Calculations on CdHg3Te4 (Pm-3m) with LDA yield a bulk modulus of 65 GPa. With LDA, we obtain for a (010) slab of monoclinic ordered GaAs₀.₅P₀.₅ (Cm) (5.9-Å-thick slab) an ionization potential of 5.7 eV. With PBE+D3(BJ), we obtain for orthorhombic antimony selenide (Sb₂Se₃) (Pnma) a volume of 26 Å³ per atom. In experiments on it, the volume is 27.09 Å³/atom (diffraction). With vdW-DF-cx, we obtain for a neutral Al vacancy (next to 1 P and 3 Sb) in Al2PSb (R3m) (28-atom cell) (remark: doubtful) a net spin moment of the cell of 0.234 μB and a largest spin moment on one atom of 0.019 μB. Calculations on a Pb_Al center (site 2 of 3) in monoclinic ordered Ga₀.₄Al₀.₆P₀.₈As₀.₂ (Cm) (1/9 substitution) with LDA (remark: doubtful: it includes the strain energy of another functional's geometry) yield a substitution energy of 2.4 eV. With PBEsol, we obtain for orthorhombic Ni₂MnScP₂ (Pmc2₁) a net magnetic moment of 0.6 μB per atom. Calculations on a Pb_Ga center (site 1 of 2) in trigonal ordered Ga₀.₅Al₀.₅N (P3m1) (12.5% Pb-doped) with PBEsol yield a calculated widest gap near the Fermi level of 1.529 eV and a calculated gap between filled and empty levels of 0.000 eV. With LDA, we obtain for Al substituting for Sn (next to 2 C and 2 Ge) in SnSi2CGe2 (P1) (1 in 6) (remark: doubtful: it includes the strain energy of another functional's geometry) a substitution energy of -1.2 eV. With PBE, we obtain for Nb3Co8 (C2/m) a density of states within about 0.4 eV of the Fermi level of 1.168 states/eV per atom, a spin polarisation near the Fermi level of -39.82 % and a largest spin moment on one atom of 0.981 μB. Calculations on a (111) slab of bcc chromium (5.7-Å-thick slab) with ADP (force field) (remark: doubtful) yield a surface energy of 2.3 J/m². Experimentally, Cr (Im-3m) has a mean surface energy of 2.3 J/m² (solid at melting point). With MACE-MPA-0 (machine-learned potential), we obtain for t-sodium thioantimonate a volume of 24 Å³ per atom. In the lab, it shows a volume of 23.39 Å³/atom (diffraction). With PBEsol, we obtain for NiAs-type PtSn (P63/mmc) a formation energy of -0.6 eV per atom. In the lab, it shows a formation enthalpy of -117.2 kJ/mol, or -0.6071 eV/atom (298 K, direct calorimetry). With PBEsol, we obtain for a (100) slab of tetragonal ordered Hf₀.₅Zr₀.₅C (P4/nmm) (6.6-Å-thick slab) a mean distance to the nearest neighbour of 2.168 Å, a distance between the film's outermost nuclei of 4.720 Å and a shortest distance between two atoms of 2.150 Å. Calculations on trigonal Hg₆Se₅Te (P3m1) with LDA yield a calculated gap between filled and empty levels of 0.000 eV. Calculations on a sheet of TiSnS4 (P2/m) (1 layer) with PBE+D3(BJ) yield a formation energy of -0.8 eV per atom. Calculations on cubic NiFe₃O₄ (Pm3̄m) with revTPSS yield a density of states within about 0.4 eV of the Fermi level of 0.725 states/eV per atom, a spin polarisation near the Fermi level of -95.70 % and a largest spin moment on one atom of 3.686 μB.